Calculated properties

## C10H6In2F4N4 (C2/m)
HSE06+D3 results
average volume per atom: 13.0 Å³ per atom

## B2 LuZn (Pm-3m), -1.6% equibiaxial strain in (001)
PBEsol results
average volume per atom: 20.0 Å³ per atom
measured: unstrained LuZn (Pm-3m): volume 21.27 Å³/atom (diffraction)

## In3Ga4P6As (Cm), -1.5% equibiaxial strain in (100)
PBEsol results
average volume per atom: 22.2 Å³ per atom

## ZnY2GeN4 (I-42m)
PBEsol results
average volume per atom: 14.5 Å³ per atom